Calculated properties

monoclinic beryllium arsenide (BeAs2) (C2/c), at 16 GPa by r2SCAN → volume per atom 16.3 Å3/atom
tetragonal La2YbO4I (P4/mmm), (001) biaxial strain, ε = +2% by HSE06 → volume per atom 20.0 Å3/atom
rhombohedral bismuth(III) telluride (R-3m), +0.8% [0001] uniaxial strain by r2SCAN+D3(BJ) → volume per atom 35.1 Å3/atom [measured: unstrained Bi2Te3 (R-3m): volume = 33.95 Å³/atom (diffraction)]
In2AsSb2P5 (I-4m2) by OFR2 → volume per atom 24.0 Å3/atom
Co4NiPd3 (R-3m) by EAM (force field) → volume per atom 12.7 Å3/atom
rhombohedral Ba-Pd-Ga compound BaPd2Ga (R-3m) by PBEsol → volume per atom 23.0 Å3/atom
orthorhombic Mn-Co-Ni compound Mn3Co2Ni7 (Pmmm) by PET-OMat-S (machine-learned potential) → volume per atom 11.2 Å3/atom
tetragonal Pd-In compound PdIn5 (P4/mmm) by HSE06 → volume per atom 25.3 Å3/atom
rutile stannic oxide by SCAN → volume per atom 12.1 Å3/atom [measured: volume = 11.92 Å³/atom (diffraction)]
cubic Ta-Pt-Co-Zn compound TaPtCoZn (F-43m) by PET-OMat-S (machine-learned potential) (remark: not the ground state) → volume per atom 14.7 Å3/atom
tetragonal calcium cobalt germanide (CaCo2Ge2) (I4/mmm) by r2SCAN → volume per atom 15.9 Å3/atom
hexagonal Zr-Co-Sn compound Zr3Co2Sn3 (P-62m) by r2SCAN → volume per atom 19.0 Å3/atom
tetragonal Nb-Co-Ir-Ni compound Nb2CoIrNi8 (P-4m2), -0.8% [100] uniaxial strain by PBEsol → volume per atom 11.7 Å3/atom
Al2GeSe (I-42d), -0.8% biaxial strain in the (001) plane by r2SCAN → volume per atom 23.4 Å3/atom
monoclinic C16F8I2 (P21/c), at 8 GPa by r2SCAN+D3(BJ) → volume per atom 11.6 Å3/atom [measured: C16F8I2 (P21/c) at ambient pressure: volume = 15.33 Å³/atom (123 K, diffraction)]
BeCd4S5 (I-4) by r2SCAN → volume per atom 22.7 Å3/atom